Al2 Nb1 O6 Sr1 in R32
functional: SevenNet-0 (machine-learned potential)
average volume per atom: 10.5 Å3/atom

Li8CoO6 in P63cm, -1% uniaxial strain along [0001]
functional: PBE
largest atomic spin magnetic moment: 0.707 μ_B

B3 Ga1 N3 Sb1 in Pmm2
functional: PBE+D3(BJ)
calculated VBM–CBM gap: 0.00 eV

Ge1 O8 Si2 Zr1 in C2/m, at a pressure of 4 GPa
functional: PBEsol
reciprocal of the direction-averaged inverse hole effective mass: 1.475 m_e

In1 N6 Sc4 Y1 in Cm, under biaxial strain of +1% in the (100) plane
functional: PBEsol
total energy per atom referenced to zero strain: 2.620 meV per atom
mean in-plane stress σ∥ (positive = tensile): 3.611 GPa

Si2 W1 in P6/mmm
functional: r²SCAN
average volume per atom: 13.8 Å3/atom
experimental value: Si2 W1 (I4/mmm): volume = 13.48 Å³/atom (diffraction)

Ruddlesden-Popper Sr2TiO4 in I4/mmm
functional: PBEsol
εs: 59.3
experimental value: static permittivity = 37.4 (Ruddlesden-Popper n=1, ceramic, 300 K, dielectric measurement)

ordered Cd₀.₅Zn₀.₅Br₂, 2D form
functional: PBE
calculated direct gap Eg,dir: 3.294 eV

Ba3 O9 Sn1 Ti2 in P4/mmm, under biaxial strain of +2.4% in the (100) plane
functional: PBE
total energy per atom referenced to zero strain: 12.91 meV per atom
mean in-plane stress σ∥ (positive = tensile): 6.334 GPa

Nb1 O6 Sr2 Zr1 in P4/mmm
functional: PBE
average volume per atom: 14.0 Å3/atom

S1 Se1 Sn1, 2D form, uniaxial strain εyy = -0.75%, y in-plane and ⊥ shortest lattice vector
functional: r²SCAN
remark: doubtful
CBM depth below vacuum: 5.46 eV

ordered W₀.₅Mo₀.₅Te₂ in P6̄m2, at a pressure of 4 GPa
functional: PBEsol
calculated direct gap Eg,dir: 0.885 eV

fergusonite YNbO₄, uniaxial strain ∥ [001]: +1.5%
functional: PBEsol
average volume per atom: 12.2 Å3/atom
experimental value: unstrained YNbO4 (C2/c): volume = 12.36 Å³/atom (diffraction)

WTiSe2Te2 in P3m1
functional: PBE+D3(BJ)
E_form: -0.53 eV/atom

Br1 I2 Na3 in P3̄m1, under biaxial strain of +1% in the (0001) plane
functional: PBE0@PBE
calculated VBM–CBM gap: 5.06 eV

rock-salt CaS, under biaxial strain of +0.75% in the (001) plane
functional: WC
reciprocal of the direction-averaged inverse hole effective mass: 0.491 m_e

Fe3Co4PtPd4 in Pmm2, -0.75% biaxial strain in the (010) plane
functional: PBEsol
a-axis lattice constant: 3.681 Å
b lattice parameter: 3.745 Å
c-axis lattice parameter: 10.89 Å
density ρ: 11.33 g/cc
avg. NN distance rNN: 2.568 Å
smallest first-neighbour distance of palladium: 2.528 Å

ordered Ga₀.₅Al₀.₅P in Pmc2₁
functional: PBE+D3(BJ)
reciprocal of the direction-averaged inverse hole effective mass: 0.354 m_e

P4 Pd1 Zn1 in Pc
functional: PET-MAD-S 1.6 (machine-learned potential)
polycrystalline shear modulus in the Voigt-Reuss-Hill approximation: 52.54 GPa
Hill Young's modulus EH: 133.4 GPa
polycrystalline Poisson's ratio ν (Hill average): 0.270
speed of sound (longitudinal, polycrystalline): 5.887 km/s
transverse elastic wave velocity in the polycrystal: 3.306 km/s
Debye temperature derived from elastic moduli: 425.8 K

Ag3 As4 Eu4 In1 in P6̄m2, at a pressure of 1.5 GPa
functional: LDA
a-axis lattice constant: 4.455 Å
c-axis lattice parameter: 15.05 Å
density ρ: 8.640 g/cc
avg. NN distance rNN: 2.758 Å
smallest first-neighbour distance of arsenic: 2.572 Å
d_max from As to its first coordination shell: 2.575 Å

FePtNi in P3m1, on the lattice of FeCoNi
functional: SCAN
electronic DOS in a window of about ±0.2 eV centered on the Fermi energy: 0.591 states/eV per atom
average electron speed at the Fermi level: 5.340 10⁵ m/s
spin polarization ratio near the Fermi energy: -56.77 %
largest atomic spin magnetic moment: 2.768 μ_B

Sc3AlN4 in P-43m, -1.5% uniaxial strain along [110]
functional: SevenNet-0+D3(BJ) (machine-learned potential)
remark: without LO-TO splitting
highest Γ-point phonon frequency: 693 cm⁻¹

Lu4 O3 S3 in Cm
functional: revPBE+D3(BJ)
remark: doubtful
reciprocal of the direction-averaged inverse hole effective mass: 0.859 m_e

ordered Sn₀.₁₂₅Ge₀.₁₂₅Si₀.₇₅ in Amm2, uniaxial strain ∥ [010]: -0.8%
functional: r²SCAN
a-axis lattice constant: 3.961 Å
b lattice parameter: 7.868 Å
c-axis lattice parameter: 11.26 Å
density ρ: 3.404 g/cc
avg. NN distance rNN: 2.389 Å
smallest first-neighbour distance of tin: 2.515 Å

ordered Ba₀.₅Sr₀.₅Zr₀.₅Ti₀.₅O₃ in Pmm2
functional: LDA
softest optical mode frequency at q = 0 (negative if unstable): 58.99 cm⁻¹
direction-averaged optical dielectric constant: 5.241
directionally averaged long-wavelength refractive index: 2.289

ZB GaAs
functional: PBE
polycrystalline shear modulus in the Voigt-Reuss-Hill approximation: 39.65 GPa
Hill Young's modulus EH: 98.09 GPa
ΔE relative to the WZ phase: -12.68 meV per atom
experimental value: shear modulus = 48.7 GPa, Young's modulus = 120 GPa (zincblende)

BN in Fmm2, -0.75% biaxial strain in the (010) plane
functional: GW (G0W0 from PBE)
calculated VBM–CBM gap: 4.98 eV
experimental value: unstrained BN (hexagonal, P63/mmc): band gap = 5.8 eV (direct)

Sc4SSeTe4 in C2/m
functional: PBE+D3(BJ)
electronic DOS in a window of about ±0.2 eV centered on the Fermi energy: 0.163 states/eV per atom

ordered Mg₀.₂Hg₀.₈S₀.₈Se₀.₂ in R3m
functional: PBEsol
E_form: -0.41 eV/atom

Ge3 Ni3 Pt1 Si1 in Pm, uniaxial strain ∥ [001]: -2.4%
functional: PBE
a-axis lattice constant: 5.454 Å
b lattice parameter: 3.556 Å
c-axis lattice parameter: 5.792 Å
density ρ: 9.122 g/cc
avg. NN distance rNN: 2.376 Å
smallest first-neighbour distance of platinum: 2.456 Å

In4 N1 P2 Sb1 in R3m
functional: MACE-MPA-0 (machine-learned potential)
softest optical mode frequency at q = 0 (negative if unstable): 31.10 cm⁻¹

Ca1 Eu1 in P4/mmm
functional: r²SCAN
remark: not the ground state
magnetic moment per atom: 4.02 μ_B/atom